When N(O) (site 2 of 3) in SnSi2O6 (C2) (substitution level 1/24) is calculated with revPBE, the total spin moment per cell is 1 Bohr magnetons and the highest spin magnetic moment among all atomic sites is 0.651 Bohr magnetons.
Measurements on SnO2 (P42/mnm) find an electron affinity of 5 eV. We ran r²SCAN on the (100) surface of rutile SnO2 (P42/mnm) (7.1 Å film) and found that its electron affinity χ is 6.21 eV.
We ran LDA on a (11-20)-oriented surface of ordered PbSe0.5Te0.5 (R-3m) (slab thickness = 6.6 Å) and found that its ⟨dNN⟩ is 2.981 Å, its vertical distance between the film's topmost and bottommost nuclei is 4.445 Å and its shortest interatomic distance is 2.924 Å.
When Ag4Mg2Ge2Te7S (P1) is calculated with PET-MAD-S 1.6+D3(BJ) (machine-learned potential), the formation energy is -0.34 eV atom⁻¹.
When a (11-20)-oriented surface of ordered InP0.4As0.6 (R3m) (slab thickness = 8.5 Å) is calculated with GGA-PBEsol, the E_surf is 0.57 J/m².
We ran r²SCAN+SOC on Bi(Ge) in ordered Si1.5Ge0.5C (P21) (substitution level 1/4) and found that its average DOS within approximately ±0.4 eV of the Fermi level is 0.122 states/eV per atom.
In the lab, SiO2 (phase not stated) shows an electron affinity of 0.9 eV. When a (0001)-oriented surface of alpha-quartz silicon(IV) oxide (slab thickness = 9.2 Å) is calculated with GGA-PBE, the electron affinity χ is 4.83 eV.
We ran GGA-PBEsol on Hf2NbTi2C5 (Imm2) and found that its a is 3.151 Å, its unit cell dimension b is 4.466 Å, its c-axis lattice parameter is 15.74 Å, its calculated density is 9.081 g/cm³, its ⟨dNN⟩ is 2.196 Å and its shortest interatomic distance is 2.155 Å.
In experiments on bulk AlAs (F-43m), the band gap is 2.23 eV (4 K). When the (110) surface of zinc-blende AlAs (F-43m) (8.0 Å film) is calculated with WC, the theoretical electronic band gap is 1.13 eV.
We ran r²SCAN on the (100) surface of ZrCuSiAs (P4/nmm) (7.3 Å film) and found that its WF is 4.60 eV.
In experiments on VO2 (P42/mnm), the volume is 9.77 Å³/atom (diffraction). We ran GGA-PBE on rutile VO2 (P42/mnm) and found that its volume per atom is 10.0 Å³/atom.
When ordered AlAs0.25P0.5Sb0.25 (Amm2) is calculated with PET-MAD-S 1.6 (machine-learned potential), the longitudinal wave speed cL in a polycrystal is 6.008 km/s, the transverse acoustic velocity vT in polycrystalline form is 3.423 km/s and the Debye characteristic temperature from elastic data is 397.0 K.
When magnesium tin nitride (MgSnN2) (P3m1) is calculated with GGA-PBE, the a is 3.453 Å, the c-axis lattice parameter is 5.596 Å, the calculated density is 4.916 g/cm³, the ⟨dNN⟩ is 2.066 Å and the average distance between Sn and its 4 nearest neighbours is 2.122 Å.
When ordered In0.25Ga0.75As (P-43m) is calculated with GFN1-xTB (tight binding), the volume per atom is 24.3 Å³/atom.
We ran PET-OMAD-S (machine-learned potential) on the (100) surface of PdS2 (Pbca) (8.3 Å film) and found that its E_surf is 0.81 J/m².
When ordered InAs0.8Sb0.2 (I-4m2) is calculated with PET-MAD-S 1.6+D3(BJ) (machine-learned potential), the volume per atom is 29.2 Å³/atom.